DFT results

formula  space group  method  average volume per atom [Å³ per atom]  experimental value
NaAg3PbNiO6  P312  r²SCAN+U  13.6  -
Mg3NiO4  No. 123  r²SCAN+U  9.3  -
MgGeN2  I-42d  r²SCAN+rVV10  11.7  -
Pt2Au4Ga  Cmmm  DFT (r2SCAN)  16.5  -
alpha-N2O4  -  r²SCAN+rVV10  12.2  volume 12.94 Å³/atom (100 K, diffraction)
Ta5Co24  No. 217  DFT (r2SCAN)  11.8  -
ZrSnTe3  No. 12  hybrid DFT (HSE06)  34.1  -
SnF3  No. 148  r²SCAN+rVV10  15.8  -
ZnBe3Se4  P63mc  r²SCAN+rVV10  18.3  -
Te2Se  No. 18  DFT (r2SCAN)  36.9  -
half-Heusler LiAuSb  -  DFT (r2SCAN)  21.6  -
Pb2HfSe4  No. 55  r²SCAN+rVV10  27.8  -
Ac4SbS3  No. 12  DFT (r2SCAN)  31.0  -
Ti2VO6  No. 136  r²SCAN+U  10.2  -
CaGa2P2  No. 166  HSE06+D3  20.2  -
TaO2Br  Im-3  DFT (r2SCAN)  21.4  -
La3Ti4Si2N11  No. 100  revTPSS  14.3  -
Mg3Ta3Pd4  No. 123  DFT (PBEsol)  16.2  -
GaAlH4S2BrCl5  No. 1  r²SCAN+rVV10  21.3  -
BP  No. 194  r²SCAN+rVV10  17.6  BP (F-43m): volume 11.68 Å³/atom (diffraction)
A15 Ta3Sn  -  DFT (PBEsol)  18.2  volume 18.36 Å³/atom (diffraction)
WRu2  No. 63  DFT (r2SCAN)  14.3  -
Co2NbSb  No. 225  DFT (r2SCAN)  14.5  -
Y2BiThO4  No. 123  DFT (r2SCAN)  18.2  -
Li5Ta3O10  P-1  DFT (r2SCAN)  10.7  -
(BF3)(SeOF2)(CF4)2  No. 1  r²SCAN+D4  14.4  -
PaAsTe  No. 129  r²SCAN+D4  25.7  -
MgAl3B8  P6/mmm  DFT (r2SCAN)  8.7  -
Ca7LuPd8  Pm-3m  DFT (r2SCAN)  21.4  -
K2LiAgTeSe  P4/nmm  DFT (r2SCAN)  27.6  -
Cu2AlO4  No. 10  r²SCAN+U  11.7  -
CaY4BiSe4  No. 87  r²SCAN+rVV10  25.4  -